Simulation summary

Q: What does mBEEF give for Ru2RhAl3(10-10) surface (space group P-3m1) (7.3 Å film)?
A: The average DOS within approximately ±0.2 eV of the Fermi level is 0.514 states/eV per atom.

Task: estimate the rVV10 result for Mn_Ru in RuI3 (space group P63/mcm) (1 in 6).
Answer: average DOS within approximately ±0.4 eV of the Fermi level 0.837 states/eV per atom, spin polarisation near the Fermi level 18.46 %, M_tot per cell 1.395 Bohr magnetons and largest on-site spin moment 3.722 Bohr magnetons

Task: estimate the GGA-PBEsol result for In_Si in Mn5Si3-type Zr5Si3 (1 in 12).
Answer: average DOS within approximately ±0.4 eV of the Fermi level 0.533 states/eV per atom

Q: What does rVV10 give for neutral Vac_S (site 3 of 4) in TiMo2NbS8 (space group Imm2) (24-atom cell)?
A: The average DOS within approximately ±0.4 eV of the Fermi level is 0.406 states/eV per atom, the spin polarisation near the Fermi level is 12.66 %, the M_tot per cell is 2.131 Bohr magnetons and the largest on-site spin moment is 0.381 Bohr magnetons.

Q: What does r²SCAN give for La3Ni4Ga2 (space group C2/m)?
A: The unit cell dimension a is 10.28 angstrom, the lattice constant b is 4.223 angstrom, the lattice constant c is 8.196 angstrom, the calculated density is 7.466 g cm⁻³, the average nearest-neighbor distance is 2.595 angstrom and the angle β between the conventional lattice vectors a and c is 98.52 °.

Q: What does r²SCAN give for Sc5Ga2N7 (space group C2/m)?
A: The volume is 11 A^3/atom.

Q: What does BEEF-vdW give for neutral Vac_Te (site 4 of 4) in a sheet of Ga6Te4SeS (60-atom cell)?
A: The theoretical width of the largest electronic gap close to EF is 1.110 eV and the theoretical occupied-unoccupied gap is 1.110 eV.

Q: What does r²SCAN give for Br_Se (site 2 of 5) in KSn2Se4 (space group P1) (1 in 16)?
A: The unit cell dimension a is 6.553 angstrom, the lattice constant b is 7.717 angstrom, the lattice constant c is 10.05 angstrom, the average distance from the impurity site to the 2 nearest atoms is 2.833 angstrom and the volume change per atom is 1.479 %.

Q: What does HSE03 give for Mn4AuC2As (space group P-6m2)?
A: The average DOS within approximately ±0.4 eV of the Fermi level is 0.382 states/eV per atom, the spin polarisation near the Fermi level is -16.14 % and the largest on-site spin moment is 3.165 Bohr magnetons.

Q: What does HISS+SOC give for AuCu2(110) surface (space group I4/mmm) (10.8 Å film) (remark: doubtful: it includes the strain energy of another functional's geometry)?
A: The surface energy per unit area is 1.2 J/m^2.

Q: What does rVV10 give for neutral Vac_Fe in FeIr4Al3 (space group P4/mmm) (32-atom cell)?
A: The average DOS within approximately ±0.4 eV of the Fermi level is 0.325 states/eV per atom, the spin polarisation near the Fermi level is -16.10 %, the M_tot per cell is 12.53 Bohr magnetons and the largest on-site spin moment is 3.177 Bohr magnetons.

Q: What does GGA-PBEsol give for Mg3RhPt2(10-10) surface (space group P-3m1) (3.8 Å film)?
A: The electron work function is 3.5 eV.

Q: What does r²SCAN give for the (10-10) surface of Mn2Ge (space group P-62m) (22.3 Å film)?
A: The average DOS within approximately ±0.2 eV of the Fermi level is 0.496 states/eV per atom, the spin polarisation near the Fermi level is -44.77 % and the largest on-site spin moment is 3.847 Bohr magnetons.

Task: estimate the SevenNet-0 (machine-learned potential) result for Ta2RuAl3 (space group P63/mmc) (remark: without LO-TO splitting).
Answer: highest optical phonon frequency at Γ 475 1/cm

Task: estimate the rev-vdW-DF2 result for Rh_Ge in rhombohedral GeTe (1 in 16).
Answer: theoretical occupied-unoccupied gap 0.000 eV

Q: What does r²SCAN give for Al2C(11-20) surface (space group P-3m1) (7.7 Å film)?
A: The electron work function is 4.6 eV.

Task: estimate the r²SCAN result for BiSbV2O8 (space group I-4).
Answer: electron band mass 1.03 m₀

Q: What does GGA-PBEsol give for a (110) film of MoMn2Al (about 8 Å thick, with In for the outermost Al)?
A: The average nearest-neighbor distance is 2.481 angstrom, the thickness between the outermost atoms is 7.503 angstrom and the substituent–host nearest-neighbor distance in the film is 2.678 angstrom.

Task: estimate the GGA-PBEsol result for NbMn4P2(001) surface (space group P42/mnm) (7.2 Å film).
Answer: surface energy per unit area 3.1 J/m^2

Measurements on ScCrO3 (Pnma) find an ordered moment of 2.7 μB (for Cr, at 1.5 K, by neutron diffraction, on a powder).
Task: estimate the RS-DDH result for ScCrO3 (space group Pnma) (remark: not the ground state).
Answer: theoretical width of the largest electronic gap close to EF 3.751 eV, theoretical occupied-unoccupied gap 3.751 eV and largest on-site spin moment 2.548 Bohr magnetons

Task: estimate the r²SCAN+D3(BJ) result for PtSeTe (space group C2/m).
Answer: unit cell dimension a 12.50 angstrom, lattice constant b 3.892 angstrom and lattice constant c 12.42 angstrom

Q: What does HSE03 give for the (100) surface of NiAl2 (space group I4/mmm) (4.0 Å film)?
A: The average DOS within approximately ±0.2 eV of the Fermi level is 0.524 states/eV per atom.

Q: What does HSE give for neutral Mg_In in Mg3La3AuIn2 (space group P31m) (27-atom cell, from the pure elements) (remark: doubtful: it includes the strain energy of another functional's geometry)?
A: The formation energy E_f is 1.5 eV.

Q: What does r²SCAN give for the (001) surface of Ba3Si2As4 (space group C2/c) (12.9 Å film)?
A: The conduction band minimum below the vacuum level is 2.8 eV.